Formula	Symmetry	System	Functional	Result	experiment
orthorhombic Pt2Au2IrO5	Pmn2_1, No. 31	NM calculation	r²SCAN	volume 13 Å³/atom	-
monoclinic InSiPS2	P2, No. 3	-	r²SCAN+rVV10	density 3.35 g/cm³; energy above competing phases 23 meV/atom; cohesive energy 4.00 eV/atom	-
HgIn2Te2	P-3m1	-	r²SCAN+rVV10	energy of formation -0.2 eV/atom	-
Sr3Cr2O7	I4/mmm	-	r²SCAN+U	shear modulus 92 GPa; Young's modulus 229 GPa	-
hexagonal Rh3SbTe5	P6_3/mmc, No. 194	-	r²SCAN+rVV10	energy of formation -0.2 eV/atom	-
monoclinic Sr5Mo3O12	P2_1/c, No. 14	-	r²SCAN	shear modulus 62 GPa; Young's modulus 163 GPa	-
orthorhombic Y3Ge	Cmcm, No. 63	-	the learned potential PET-MAD, at its own relaxed structure and not DFT's	volume in a learned potential, at its own relaxed structure 28.41 Å³ per atom; formation energy in a learned potential, at its own relaxed structures -0.570 eV per atom; energy above rivals in a learned potential, at its own relaxed structures 60 meV per atom	-
tetragonal rubidium niobate	P4mm, No. 99	-	r²SCAN	volume 16 Å³/atom	RbNbO3 (P-1): volume = 17.27 Å³/atom (diffraction)
rhombohedral UNb3	R-3m, No. 166	-	r²SCAN	volume 19 Å³/atom	-
half-Heusler TiNiGe	F-43m, No. 216	(111) slab, NM calculation	r²SCAN	surface energy 2.1 J/m2	-
trigonal SrScIO6	P312, No. 149	-	AFQMC on cohesion (against r²SCAN)	correction by AFQMC to the cohesive energy -0.06 eV per atom	-
tetragonal Fe4CoB3	I4/mcm, No. 140	(211) slab	PBEsol	surface energy 3.3 J/m2	-
ThCu5Sb3	P21/m	-	r²SCAN+rVV10	density 8.68 g/cm³; energy above competing phases 104 meV/atom; cohesive energy 4.15 eV/atom; states at Fermi level 0.26 per eV per atom	-
monoclinic BiRuO4	P2_1, No. 4	-	r²SCAN	net moment 0.0 μB/atom	-
Y2PtP2S	R-3m	-	r²SCAN+rVV10	density 6.71 g/cm³; energy above competing phases 233 meV/atom; cohesive energy 5.67 eV/atom; states at Fermi level 0.28 per eV per atom	-
tetragonal CrTiTaS2	I4mm, No. 107	-	r²SCAN	shear modulus 47 GPa; Young's modulus 114 GPa	-
clinopyroxene CaNiGe2O6	-	-	r²SCAN	largest atomic moment 1.67 μB; magnetisation 0.00 T; lead of parallel spins over the best other order -5 meV per magnetic atom	ordered moment = 2.09 μB (for Ni, 1.4 K, neutron powder diffraction)
hexagonal ScFe3Si2	P6/mmm, No. 191	-	r²SCAN	volume 13 Å³/atom	-
tetragonal Hf2Ni9Ge	P4/mmm, No. 123	-	r²SCAN	density 10.99 g/cm³; energy above competing phases 19 meV/atom; cohesive energy 5.27 eV/atom; states at Fermi level 0.15 per eV per atom	-
triclinic TiCF7	P-1, No. 2	-	r²SCAN+U+rVV10	density 2.66 g/cm³; energy above competing phases 80 meV/atom	-
GeS2	I-42d	start: r²SCAN	GW (G0W0@r²SCAN)	theoretical band gap 5.0 eV	GeS2 (amorphous): optical gap = 3.2 eV (298 K, approximate)
monoclinic ZnInGeN3	P2_1, No. 4	-	r²SCAN	energy of formation -0.2 eV/atom	-
orthorhombic Hf6Zr2C	Pmn2_1, No. 31	NM calculation	r²SCAN	volume 21 Å³/atom	-
triclinic InWO3	P-1, No. 2	-	r²SCAN	volume 14 Å³/atom	-